Calculated properties

Ta2Nb2Si3Ge (space group Pm); MACE-MPA-0 (machine-learned potential) (remark: doubtful: it relaxed to a cell whose proportions differ from the given one's by over 8%); mean atomic volume: 16.2 A^3/atom
HgZnS2 (space group P3m1); PET-MAD-S 1.6+D3(BJ) (machine-learned potential); mean atomic volume: 22.3 A^3/atom
TiTaRu2 (space group P4/mmm); DFT (PBEsol); mean atomic volume: 14.8 A^3/atom
Sc2TaNbO8 (space group Cmmm), (2,2) superlattice; DFT (PBE); mean atomic volume: 12.2 A^3/atom
NaLiSe2 (space group P3m1); DFT (r2SCAN); mean atomic volume: 22.6 A^3/atom
SiGe (space group Pmma), 2 + 2 superlattice; DFT (PBE); mean atomic volume: 21.9 A^3/atom
CdHgS2 (space group P3m1), 1 + 1 superlattice; DFT (LDA); mean atomic volume: 24.4 A^3/atom
cubic LaAlO3 (space group Pm-3m); SevenNet-l3i5 (machine-learned potential); mean atomic volume: 11.1 A^3/atom; vs measured: volume 11.11 Å³/atom (diffraction)
CoNiGeSi (space group Pmn2_1), (2,2) superlattice; DFT (PBE); mean atomic volume: 12.7 A^3/atom
ZrTiSiGe (space group Pm), (1,1) superlattice; PET-OMat-S (machine-learned potential); mean atomic volume: 17.0 A^3/atom
NbAs (space group I4_1md); MACE-MPA-0 (machine-learned potential); mean atomic volume: 17.5 A^3/atom; vs measured: volume 17.39 Å³/atom (diffraction)
In2AlGaN4 (space group Cm), (1,1) superlattice; PET-OMat-S (machine-learned potential); mean atomic volume: 13.5 A^3/atom
MgZnSi2N4 (space group P3m1), (2,2) superlattice; DFT (PBEsol); mean atomic volume: 10.7 A^3/atom
HgZnSeTe (space group R3m); Stillinger-Weber (force field); mean atomic volume: 28.2 A^3/atom
Fe4CoCuNi2 (space group P4/mmm), 1 + 1 superlattice; DFT (PBE); mean atomic volume: 11.5 A^3/atom
Ga4P2AsSb (space group I-4); PET-OMat-S (machine-learned potential); mean atomic volume: 23.6 A^3/atom